Computed values

DFT (PBEsol) run on cadmium gallium sulfide [Fd-3m], +2.4% uniaxial strain along [001] finished: energy difference ΔE with respect to the unstrained lattice = 1.257 meV atom⁻¹, uniaxial tensile stress (negative in compression) = 0.879 GPa
DFT-LDA run on K2BiNbO6 [P4/mmm] (remark: doubtful: it includes the strain energy of another functional's geometry) finished: formation energy = -2.14 eV/atom
DFT (PBE) run on C40 chromium disilicide, -1.2% uniaxial strain along [0001] finished: calculated Eg = 0.34 eV [measured: unstrained CrSi2 (C40, P6222): band gap 0.35 eV (thermal gap, resistivity and Hall effect)]
r2SCAN meta-GGA run on Ge2HfO8Ti [C2/m], -1% biaxial strain in the (010) plane finished: calculated Eg = 1.99 eV
DFT (PBE) run on TaNbSe5 [Cm], +1.5% uniaxial strain along [001] finished: volume per atom = 32.3 Å^3/atom
DFT (PBEsol) run on 4H-Cu [P63/mmc] finished: density of states at the Fermi energy = 0.295 states/eV per atom, ⟨vF⟩ = 10.05 10⁵ m/s
DFT (PBEsol) run on MgSe2Zn [P3m1] finished: lattice parameter along the a axis = 4.081 Å, lattice constant c = 6.707 Å, mass per unit volume = 4.250 g/cm^3, mean nearest-neighbor separation = 2.472 Å, minimum first-shell distance around Mg = 2.526 Å, longest Mg–X distance (X = first-shell neighbor) = 2.581 Å
PET-OMat-S (machine-learned potential) run on AsGaInN [Pm], -0.5% uniaxial strain along [010] finished: volume per atom = 19.3 Å^3/atom
DFT (PBE) run on CoMg6Ni2 [P2], +1% biaxial strain in the (001) plane finished: magnetic moment = 0.12 μ_B/atom
HSE06 hybrid DFT run on HfO2 [Pca21] finished: calculated Eg = 6.07 eV [measured: HfO2 (phase not stated): band gap 5.8 eV (approximate value)]
DFT (PBEsol) run on S5Se3Sn4 [Cm], -3% biaxial strain in the (001) plane finished: energy difference ΔE with respect to the unstrained lattice = 13.81 meV atom⁻¹, average in-plane stress (tensile positive) = -3.169 GPa
DFT (PBE) run on caesium silver antimony iodide [P4/mmm], at 4 GPa finished: lattice parameter along the a axis = 5.805 Å, lattice constant c = 11.42 Å, mass per unit volume = 5.426 g/cm^3, mean nearest-neighbor separation = 3.079 Å, minimum first-shell distance around Sb = 2.895 Å, longest Sb–X distance (X = first-shell neighbor) = 2.902 Å
TPSS run on Pb6S5Se [C2/m], at 2 GPa finished: volume per atom = 26.2 Å^3/atom
DFT (PBEsol) run on Pb4S3Se [Pm-3m] finished: volume per atom = 26.3 Å^3/atom
WC run on pyrochlore Cd2O7Re2 finished: volume per atom = 12.2 Å^3/atom [measured: volume 12.13 Å³/atom (diffraction)]
DFT (PBE) run on F3NbRb [Pm-3m], -1.2% uniaxial strain along [110] finished: volume per atom = 16.5 Å^3/atom
DFT (PBEsol) run on Li16NbOP8Ta [R3], +0.5% biaxial strain in the (0001) plane finished: lattice parameter along the a axis = 7.047 Å, lattice constant c = 29.75 Å, mass per unit volume = 2.526 g/cm^3, mean nearest-neighbor separation = 2.339 Å, minimum first-shell distance around Nb = 2.355 Å, longest Nb–X distance (X = first-shell neighbor) = 2.367 Å
DFT (PBE) run on Hf4GaN3 [P63/mmc] finished: calculated Eg = 0.00 eV
DFT (PBEsol) run on Cd2HfZrO6 [P4/mmm], on the lattice of Pb2HfZrO6 finished: mean nearest-neighbor separation = 2.228 Å, ⟨dNN⟩ (Cd site, 12-fold coordination) = 2.917 Å
BLYP run on In3Sn [Cm] finished: density of states within about 0.2 eV of the Fermi energy = 0.501 states/eV per atom
DFT (PBE) run on C15 Laves phase BaPd2 [Fd-3m] finished: volume per atom = 22.0 Å^3/atom
MACE-MPA-0 (machine-learned potential) run on CdO6PbSc2 [P-6m2] finished: formation energy = -2.10 eV/atom
SevenNet-l3i5 (machine-learned potential) run on Cd2MgO6Zn3 [R3] finished: volume per atom = 13.8 Å^3/atom
r2SCAN+rVV10 run on Se5Te3W4 [P3m1], -0.5% uniaxial strain along [1-100] (remark: doubtful) finished: me* = 0.44 m₀